Calculated properties

We ran PET-OMAD-S (machine-learned potential) on AgCuIn [I4mm, No. 107] and found that its volume is 16.5 Å³/atom.
We ran AM05 on 10H-carborundum [P3m1, No. 156] and found that its volume is 10.3 Å³/atom. In the lab, it shows a volume of 10.34 Å³/atom (diffraction).
We ran LDA on InGaSe₂ [P3̄m1, No. 164] (-1.2% isotropic strain within the (0001) plane) and found that its volume is 25.2 Å³/atom.
When 3R-moly disulfide is calculated with optB88-vdW, the volume is 18.3 Å³/atom. Experiment gives MoS2 (R3m) a volume of 17.73 Å³/atom (diffraction).
When Rb2SnBrClI4 [I4mm] is calculated with PBEsol, the volume is 38.6 Å³/atom.
When CaHfAg₇Hg₃ [Pm, No. 6] is calculated with MACE-MPA-0 (machine-learned potential), the volume is 20.3 Å³/atom.
When Li2SrSnS4 [I-42m] (+1.2% uniaxial strain along [100]) is calculated with CHGNet 0.3.0 (machine-learned potential), the volume is 22.6 Å³/atom. When unstrained Li2SrSnS4 (I-42m) is measured, the volume is 21.94 Å³/atom (296 K, diffraction).
We ran LDA on BaHfP2 [R-3m] (at 1.5 GPa) and found that its volume is 22.7 Å³/atom.
We ran SevenNet-0 (machine-learned potential) on β-trimagnesium diarsenide [P3̄m1, No. 164] and found that its volume is 21.7 Å³/atom. As measured, Mg3As2 (Pn-3m) has a volume of 22.70 Å³/atom (diffraction).
When L12 FeNi₃ (uniaxially strained by +1.5% along [001]) is calculated with SevenNet-0 (machine-learned potential), the volume is 11.1 Å³/atom. Experimentally, unstrained FeNi3 (Pm-3m) has a volume of 11.14 Å³/atom (diffraction).
When Tl₆SiGeF₁₄ [Cmmm, No. 65] (+2.4% isotropic strain within the (100) plane) is calculated with PBEsol, the volume is 17.1 Å³/atom.
When CoNi₃Si₂ [Pmc2₁, No. 26] is calculated with SevenNet-0 (machine-learned potential), the volume is 10.9 Å³/atom.
We ran PBEsol on Sc2SnO5 [Pnma] and found that its volume is 14.8 Å³/atom.
We ran PBEsol on MnCoAl₂ [P4/mmm, No. 123] and found that its volume is 11.8 Å³/atom.
We ran LDA on tungstenite (tungsten(IV) sulfide) [P6₃/mmc, No. 194] and found that its volume is 17.1 Å³/atom. As measured, it has a volume of 17.68 Å³/atom (diffraction).
We ran PBE on Si3GeO8 [Immm] and found that its volume is 8.5 Å³/atom.
We ran PET-OMat-S (machine-learned potential) on Fe5CoSe6 [P-3m1] (-0.75% uniaxial strain along [11-20]) and found that its volume is 16.4 Å³/atom.
When NaHgP [P6₃mc, No. 186] is calculated with PBEsol, the volume is 25.3 Å³/atom.
When Ga₅AlAs₆ [Cm, No. 8] (uniaxially strained by +0.8% along [001]) is calculated with GFN1-xTB (tight binding), the volume is 23.7 Å³/atom.
We ran LDA on bcc nickel and found that its volume is 10.1 Å³/atom. In experiments on Ni (Fm-3m), the volume is 10.94 Å³/atom (293 K, diffraction).
We ran GFN1-xTB (tight binding) on PbSi₃C₂Ge₂ [Cmm2, No. 35] and found that its volume is 17.3 Å³/atom.
We ran PBE on YH₂F [P4/mmm, No. 123] (external pressure of 3 GPa) and found that its volume is 18.6 Å³/atom.
We ran PET-MAD-S 1.6 (machine-learned potential) on Hf₄CN₂ [I4̄m2, No. 119] and found that its volume is 13.5 Å³/atom.
When Li₄GeCO₆ [C2, No. 5] (external pressure of 16 GPa) is calculated with AM05, the volume is 8.4 Å³/atom.